{"formula": "BaTeS2", "sg": "P-421m", "xc": "DFT (PBEsol)", "cell volume per atom [Å3/atom]": 25.5}
{"formula": "Hf2TiZrO8", "sg": "P-42m", "xc": "MS2", "cell volume per atom [Å3/atom]": 10.7}
{"formula": "marcasite sodium superoxide", "xc": "DFT (PBEsol)", "cell volume per atom [Å3/atom]": 12.3, "experiment": "volume = 13.53 Å³/atom (diffraction)"}
{"formula": "LaMn2Ir2As12", "sg": "C2/m", "xc": "PET-OMat-S (machine-learned potential)", "cell volume per atom [Å3/atom]": 18.2}
{"formula": "In2GaAl2Sb5", "sg": "R3m", "xc": "DFT (PBE)", "cell volume per atom [Å3/atom]": 32.6}
{"formula": "rhombohedral lanthanum gallate", "xc": "DFT (PBE)", "cell volume per atom [Å3/atom]": 12.2, "experiment": "volume = 11.91 Å³/atom (diffraction)"}
{"formula": "GeSb2Se4", "sg": "R3m", "xc": "rVV10", "cell volume per atom [Å3/atom]": 27.3}
{"formula": "LiSi2N3", "sg": "Cmc21", "xc": "r²SCAN+D3(BJ)", "cell volume per atom [Å3/atom]": 9.5}
{"formula": "YCu", "sg": "Pm-3m", "xc": "rVV10", "cell volume per atom [Å3/atom]": 21.2}
{"formula": "zinc-blende tantalum carbide", "xc": "DFT-LDA", "cell volume per atom [Å3/atom]": 13.6, "experiment": "TaC (Fm-3m): volume = 11.04 Å³/atom (diffraction)"}
{"formula": "ZrNbB4", "sg": "Immm", "xc": "DFT (PBE)", "cell volume per atom [Å3/atom]": 9.7}
{"formula": "KLaZr2O6", "sg": "I-42m", "xc": "AM05", "cell volume per atom [Å3/atom]": 13.7}
{"formula": "BC8 germanium", "xc": "DFT (PBEsol)", "cell volume per atom [Å3/atom]": 21.0, "experiment": "Ge (Fd-3m): volume = 22.64 Å³/atom (298 K, diffraction)"}
{"formula": "Cu2ZnHfSe4", "sg": "C2", "xc": "DFT (PBEsol)", "cell volume per atom [Å3/atom]": 22.4}
{"formula": "ordered Zn0.5Cd0.5Te", "sg": "P-4m2", "xc": "PBE+D3", "cell volume per atom [Å3/atom]": 32.0}
{"formula": "niobium phosphide (NbP)", "sg": "I41md", "xc": "DFT (PBEsol)", "cell volume per atom [Å3/atom]": 15.5}
{"formula": "HfMn3Fe3Si4Ge2", "sg": "P1", "xc": "PET-OMat-S (machine-learned potential)", "remark": "not the ground state", "cell volume per atom [Å3/atom]": 13.0}
{"formula": "Ge2TeS", "sg": "P4/mmm", "xc": "TPSS", "cell volume per atom [Å3/atom]": 23.8}
{"formula": "ordered CdTe0.25Se0.75", "sg": "P-43m", "xc": "DFT (PBE)", "cell volume per atom [Å3/atom]": 31.4}
{"formula": "Sn2GeSi11C2", "sg": "Cm", "xc": "MACE-MPA-0 (machine-learned potential)", "cell volume per atom [Å3/atom]": 19.1}
{"formula": "FeNiB", "sg": "Fmmm", "xc": "DFT (PBEsol)", "cell volume per atom [Å3/atom]": 8.6}
{"formula": "Mg2Zn2TeSe3", "sg": "R3m", "xc": "DFT (PBEsol)", "cell volume per atom [Å3/atom]": 25.7}
{"formula": "Al3BNP3", "sg": "Amm2", "xc": "MACE-MPA-0 (machine-learned potential)", "cell volume per atom [Å3/atom]": 15.5}
{"formula": "ordered Sn0.1875Si0.1875Ge0.625", "sg": "Imm2", "xc": "GFN1-xTB (tight binding)", "cell volume per atom [Å3/atom]": 25.2}